CdMgO<sub>3</sub>Zn in Cm, no. 8 | r2SCAN | a: 11.10 Å | length of lattice vector b: 3.314 Å | c lattice constant: 4.725 Å | volumetric mass density: 5.279 g/cm3 | mean nearest-neighbor separation: 2.003 Å | lattice parameter β (conventional cell): 115.1 °
PbS<sub>2</sub>Zn in Pmn2<sub>1</sub>, no. 31, under 2 GPa | r²SCAN+rVV10 | a: 3.914 Å | length of lattice vector b: 11.16 Å | c lattice constant: 4.312 Å | volumetric mass density: 5.939 g/cm3 | mean nearest-neighbor separation: 2.463 Å | d<sub>min</sub>(S–first shell): 2.255 Å
Fe<sub>3</sub>Zn in R-3m, no. 166 | r2SCAN | a: 5.150 Å | c lattice constant: 6.309 Å | volumetric mass density: 8.006 g/cm3 | mean nearest-neighbor separation: 2.575 Å | average nearest-neighbor distance around Zn (CN = 12): 2.575 Å
BCl<sub>2</sub>KO<sub>3</sub>Zn<sub>2</sub> in R32, no. 155, biaxial ε<sub>∥</sub> = -0.75%, (0001) plane | HSE06 | a: 4.919 Å | c lattice constant: 27.10 Å | volumetric mass density: 2.627 g/cm3 | mean nearest-neighbor separation: 1.901 Å | d<sub>min</sub>(K–first shell): 3.204 Å | maximum first-shell bond length around potassium: 3.204 Å [experiment: unstrained BCl2KO3Zn2 (R32): a = 4.962, c = 26.386 Å (293 K, X-ray diffraction)]
Se<sub>4</sub>Sn<sub>2</sub>Te<sub>2</sub>Zr in P3m1, no. 156, biaxial ε<sub>∥</sub> = -0.75%, (0001) plane | r²SCAN+D3(BJ) | a: 3.858 Å | c lattice constant: 19.33 Å | volumetric mass density: 5.998 g/cm3 | mean nearest-neighbor separation: 2.753 Å | d<sub>min</sub>(Se–first shell): 2.679 Å | maximum first-shell bond length around selenium: 2.725 Å
F<sub>6</sub>NO<sub>2</sub>Ru in Cmmm, no. 65, under 4.5 GPa | r²SCAN+D3(BJ) | a: 6.660 Å | length of lattice vector b: 6.273 Å | c lattice constant: 5.369 Å | volumetric mass density: 3.866 g/cm3 | mean nearest-neighbor separation: 1.634 Å | d<sub>min</sub>(N–first shell): 1.113 Å
ordered AgCl<sub>0.75</sub>Br<sub>0.25</sub> in I-42m, no. 121 | r2SCAN | a: 6.051 Å | c lattice constant: 12.10 Å | volumetric mass density: 4.631 g/cm3 | mean nearest-neighbor separation: 2.607 Å
O<sub>6</sub>PbSc<sub>2</sub>Sn in R3, no. 146, biaxial ε<sub>∥</sub> = +2%, (0001) plane | HSE06 | a: 5.641 Å | c lattice constant: 14.48 Å | volumetric mass density: 6.387 g/cm3 | mean nearest-neighbor separation: 2.112 Å | d<sub>min</sub>(Sn–first shell): 2.084 Å | maximum first-shell bond length around tin: 2.125 Å
CsO<sub>3</sub>RbSn<sub>2</sub> in R-3m, no. 166, under 1.5 GPa | r2SCAN | a: 6.073 Å | c lattice constant: 15.58 Å | volumetric mass density: 5.043 g/cm3 | mean nearest-neighbor separation: 2.341 Å | d<sub>min</sub>(Cs–first shell): 3.134 Å | maximum first-shell bond length around cesium: 3.134 Å
AuCoP<sub>2</sub>Sr<sub>2</sub> in P-6m2, no. 187 | PBEsol | a: 4.078 Å | c lattice constant: 8.768 Å | volumetric mass density: 6.484 g/cm3 | mean nearest-neighbor separation: 2.616 Å
Al<sub>3</sub>Ga<sub>2</sub>Mg<sub>3</sub>Pd in P-62m, no. 189 | r2SCAN (remark: doubtful: two programs disagree under PBEsol) | a: 6.784 Å | c lattice constant: 4.003 Å
AgO<sub>2</sub>Sc in P6<sub>3</sub>/mmc, no. 194, under 12 GPa | r2SCAN | a: 3.111 Å | c lattice constant: 12.25 Å | volumetric mass density: 5.978 g/cm3 | mean nearest-neighbor separation: 2.039 Å | d<sub>min</sub>(Ag–first shell): 2.028 Å | maximum first-shell bond length around silver: 2.028 Å
FeMnRu<sub>4</sub>Ta<sub>2</sub> in I4/mmm, no. 139 | r2SCAN | a: 6.091 Å | c lattice constant: 6.303 Å | volumetric mass density: 12.46 g/cm3 | mean nearest-neighbor separation: 2.668 Å
CuSiSO2 in Pmc21, at 1 GPa | r²SCAN+D3(BJ) | a: 2.906 Å | volumetric mass density: 3.783 g/cm3 | mean nearest-neighbor separation: 1.802 Å | d<sub>min</sub>(O–first shell): 1.599 Å | maximum first-shell bond length around oxygen: 1.661 Å | volume strain ε<sub>V</sub>: -2.925 %
MgS<sub>3</sub>Te<sub>2</sub>Zn<sub>4</sub> in Imm2, no. 44, uniaxial strain ε = -1% along [100] | r2SCAN | a: 4.014 Å | length of lattice vector b: 4.084 Å | c lattice constant: 28.75 Å | volumetric mass density: 4.491 g/cm3 | mean nearest-neighbor separation: 2.432 Å | d<sub>min</sub>(Te–first shell): 2.596 Å
CdBe4S2Se3 in Imm2, +3% uniaxial strain along [010] | r2SCAN | a: 3.654 Å | length of lattice vector b: 3.767 Å | c lattice constant: 26.53 Å | volumetric mass density: 4.089 g/cm3 | mean nearest-neighbor separation: 2.237 Å | d<sub>min</sub>(Cd–first shell): 2.602 Å